DFT results

Task: estimate the CHGNet 0.3.0 (machine-learned potential) result for SiO2 (P6222) (at 6 GPa).
Answer: volume 13.4 Å³/atom
Experimentally, SiO2 (P6222) at ambient pressure has a volume of 13.23 Å³/atom (diffraction).

Q: What does MACE-MPA-0 (machine-learned potential) give for cubic perovskite BaTiO3 (at 3 GPa)?
A: The volume is 12.9 Å³/atom.
In experiments on BaTiO3 (Pm-3m) at ambient pressure, the volume is 12.87 Å³/atom (diffraction).

Q: What does GGA-PBEsol give for SnTiN2 (R-3m) (at 15 GPa)?
A: The volume is 11.1 Å³/atom.

Q: What does GGA-PBE give for PtCo3GeSi3 (Pm) (-1.2% biaxial strain in the (001) plane)?
A: The volume is 12.8 Å³/atom.

Q: What does GGA-PBEsol give for Pt3PdSi2 (Amm2) (-1% biaxial strain in the (010) plane)?
A: The volume is 14.2 Å³/atom.

Q: What does GGA-PBEsol give for LaN3O6 (R3m)?
A: The volume is 13.1 Å³/atom.

Task: estimate the RPBE+SOC result for Cd2Bi (P6/mmm).
Answer: volume 29.0 Å³/atom

Task: estimate the PBE+U result for Fe6CdO8 (I4/m).
Answer: volume 11.2 Å³/atom

Task: estimate the r²SCAN result for TaN (P63/mmc).
Answer: volume 10.8 Å³/atom
Experiment gives TaN (P6/mmm) a volume of 11.28 Å³/atom (diffraction).

Q: What does MACE-MPA-0 (machine-learned potential) give for VMn3O8 (Pmmm)?
A: The volume is 10.1 Å³/atom.

Task: estimate the r²SCAN result for α-Zr (P63/mmc).
Answer: volume 23.5 Å³/atom
When it is measured, the volume is 23.28 Å³/atom (diffraction).

Task: estimate the SevenNet-l3i5 (machine-learned potential) result for SnPbSSe (P3m1).
Answer: volume 28.7 Å³/atom

Q: What does Tersoff (force field) give for hexagonal-diamond Ge (ε_[11-20] = +2.4%, uniaxial)?
A: The volume is 23.0 Å³/atom.
Experiment gives unstrained Ge (Fd-3m) a volume of 22.63 Å³/atom (298 K, diffraction).

Task: estimate the GGA-PBE result for Li2AgPb (F-43m).
Answer: volume 19.1 Å³/atom
Measurements on Li2AgPb (F-43m) find a volume of 18.61 Å³/atom (diffraction).

Task: estimate the r²SCAN result for NbSi3C4 (P3m1).
Answer: volume 11.4 Å³/atom

Q: What does r²SCAN give for Si6C4SnGe (P1) (-0.5% equibiaxial strain in (001))?
A: The volume is 13.6 Å³/atom.

Q: What does PET-OMat-S (machine-learned potential) give for BaCa3O4 (C2/m)?
A: The volume is 16.2 Å³/atom.

Q: What does MACE-MPA-0 (machine-learned potential) give for Ge13Sn3 (Cm)?
A: The volume is 25.5 Å³/atom.

Q: What does PBEsol+D3(BJ) give for rock-salt InN?
A: The volume is 12.2 Å³/atom.
When InN (P63mc) is measured, the volume is 15.39 Å³/atom (diffraction).

Q: What does LDA give for SnGeSeTe (Pmm2) (-0.75% equibiaxial strain in (001))?
A: The volume is 26.7 Å³/atom.

Q: What does GGA-PBEsol give for VMoSi4 (F222)?
A: The volume is 12.9 Å³/atom.

Q: What does r2SCAN+D3(BJ) give for W2SSe2Te (P3m1) (P3m1 ordered phase, 9% dissimilar pairs)?
A: The volume is 20.9 Å³/atom.

Task: estimate the r2SCAN+rVV10 result for BeBrCl (Pbam) (ε_[001] = -1%, uniaxial).
Answer: volume 24.0 Å³/atom

Task: estimate the GGA-PBE result for Zr3Si2O10 (I4/mmm) (at 1.5 GPa).
Answer: volume 10.0 Å³/atom

Q: What does GGA-PBE give for L11 CuPt (R-3m)?
A: The volume is 14.0 Å³/atom.

Task: estimate the PBE+D3(BJ) result for Zr3Se4Te2 (P-3m1) (remark: doubtful).
Answer: volume 25.4 Å³/atom

Task: estimate the r²SCAN result for MoRuGe2 (P21).
Answer: volume 14.8 Å³/atom

Task: estimate the LDA result for PtPd (Pm-3m).
Answer: volume 14.6 Å³/atom

Q: What does GGA-PBEsol give for Ta5NbRu6 (C2/m) (at 6 GPa)?
A: The volume is 15.2 Å³/atom.

Task: estimate the GGA-PBE result for 2H-SiGe.
Answer: volume 22.1 Å³/atom

Task: estimate the PET-MAD-S 1.6 (machine-learned potential) result for Re2N3F3 (C2) (ε_[001] = -0.75%, uniaxial).
Answer: volume 12.6 Å³/atom

Task: estimate the SevenNet-0 (machine-learned potential) result for LiLaTe2O8 (I-4).
Answer: volume 14.0 Å³/atom